## Cu2SiSeTe2 (Cmc21)
BEEF-vdW results
calculated lowest direct band-gap energy E_dir: 0.515 eV

## SnMg2O4 (Imma)
GW (G0W0@PBEsol) results
calculated lowest direct band-gap energy E_dir: 3.660 eV

## SnSrRb2Te4 (I-42m)
r2SCAN results
calculated lowest direct band-gap energy E_dir: 1.481 eV

## GaCl (Cmcm), +0.8% uniaxial strain along [001]
HSE06+D3(BJ) results
remark: doubtful: it relaxed to a cell whose proportions differ from the given one's by over 8%
calculated lowest direct band-gap energy E_dir: 1.526 eV
strain-induced change in total energy: 0.349 meV/atom
tension-positive uniaxial stress: 0.577 GPa

## ScLaO3 (Imma)
GW (G0W0@r2SCAN) results
calculated lowest direct band-gap energy E_dir: 5.849 eV
measured: ScLaO3 (Pnma): band gap = 6.0 eV (onset of optical conductivity)

## Hg2BeTe3 (P3m1)
r2SCAN+rVV10 results
calculated lowest direct band-gap energy E_dir: 0.248 eV

## Hg4CdMg2S7 (R3m), (0001)-plane biaxial strain: +0.5%
AM05 results
calculated lowest direct band-gap energy E_dir: 0.374 eV

## LiKO (Cmce), shear strain of +2.25% between the [100] and [010] directions
r2SCAN+D3(BJ) results
calculated lowest direct band-gap energy E_dir: 3.478 eV

## 4H-ZnS, uniaxial [0001] strain of +0.8%
GLLB-SC results
calculated lowest direct band-gap energy E_dir: 3.634 eV
measured: unstrained ZnS (4H, P63mc): band gap = 3.85 eV

## TaKO3 (Pm-3m), shear strain of +5.4% between the [001] and [110] directions
PBEsol results
calculated lowest direct band-gap energy E_dir: 2.524 eV
measured: unstrained TaKO3 (Pm-3m): smallest direct gap = 4.15 eV (295 K, spectroscopic ellipsometry)

## Ag2P2O7 (C2/m), shear strain of +1.12% between the [001] and [010] directions
HSE06 results
calculated lowest direct band-gap energy E_dir: 0.745 eV
strain-induced change in total energy: 0.202 meV/atom
τ_shear: 0.445 GPa

## SnZnSb2 (I-42d), -3% strain along [110], no Poisson relaxation
HSE06 results
calculated lowest direct band-gap energy E_dir: 0.475 eV
measured: unstrained SnZnSb2 (chalcopyrite, I-42d): band gap = 0.4 eV (298 K)

## Pb3Ge2SeTe4 (R3m)
HSE06 results
calculated lowest direct band-gap energy E_dir: 0.812 eV
harmonic mean of the directional hole effective masses: 0.090 mₑ

## Ca4BaTe5 (C2/m), (001)-plane biaxial strain: -1.5%
LDA results
calculated lowest direct band-gap energy E_dir: 1.807 eV

## InNaCs2I4 (P2/m)
CAM-B3LYP results
calculated lowest direct band-gap energy E_dir: 6.256 eV

## Ca6SeSTe4 (C2/m), keeping the Sr6SeSTe4 lattice
PBE0 results
calculated lowest direct band-gap energy E_dir: 3.453 eV

## Nb2Mg4O9 (P63/m)
DSH results
calculated lowest direct band-gap energy E_dir: 7.121 eV

## Zn3Cd2O5 (Cm), uniaxial [100] strain of -1.2%
r2SCAN+D4+SOC results
calculated lowest direct band-gap energy E_dir: 0.485 eV
measured: Cd0.4Zn0.6O (alloy, wurtzite, P63mc): optical gap = 2.95 eV (direct, electrodeposited polycrystalline film, optical transmission)

## Ag2GeTe3 (Cmc21)
r2SCANh results
calculated lowest direct band-gap energy E_dir: 0.742 eV

## Ge2C3 (C2/m)
GFN1-xTB (tight binding) results
remark: doubtful: the gap is so narrow that the bands may be crossed or inverted
calculated lowest direct band-gap energy E_dir: 0.016 eV

## Ca2SeF2 (I4/mmm)
LDA results
calculated lowest direct band-gap energy E_dir: 2.998 eV

## Zn2SrBa3P2Sb2 (Pm), keeping the Ba3SrZn2As2Sb2 lattice
HSE12s results
calculated lowest direct band-gap energy E_dir: 1.138 eV

## LuAlO3 (R-3c), on the lattice of LaAlO3
HSE06 results
calculated lowest direct band-gap energy E_dir: 6.112 eV

## ThSrF6 (Fm-3m)
HSE06 results
calculated lowest direct band-gap energy E_dir: 8.780 eV

## CdSiSb2 (I-42d)
HSE06 results
calculated lowest direct band-gap energy E_dir: 0.852 eV

## GaP (Pa-3)
HSEsol results
calculated lowest direct band-gap energy E_dir: 0.806 eV
measured: GaP (F-43m): smallest direct gap = 2.77 eV (E0 transition)

## Mg3ZnO4 (Cmmm), +2% biaxial strain in the (001) plane, other dimensions held
HSE06 results
calculated lowest direct band-gap energy E_dir: 5.013 eV

## Al5Ga2P4As3 (R3m), keeping the Ga2Al5P4Sb3 lattice
r2SCAN results
calculated lowest direct band-gap energy E_dir: 1.224 eV

## Bi2Ba3 (R-3)
HISS+SOC results
remark: doubtful: the gap is so narrow that the bands may be crossed or inverted
calculated lowest direct band-gap energy E_dir: 0.124 eV

## YO2 (Immm), keeping the LaO2 lattice
WC results
calculated lowest direct band-gap energy E_dir: 2.968 eV

## GaPt2Zr2Sb (I-42d), under 4 GPa pressure
HSE06 results
calculated lowest direct band-gap energy E_dir: 1.478 eV

## ZnMg3Se4 (Amm2), (010)-plane biaxial strain: -2%
r2SCAN results
calculated lowest direct band-gap energy E_dir: 2.804 eV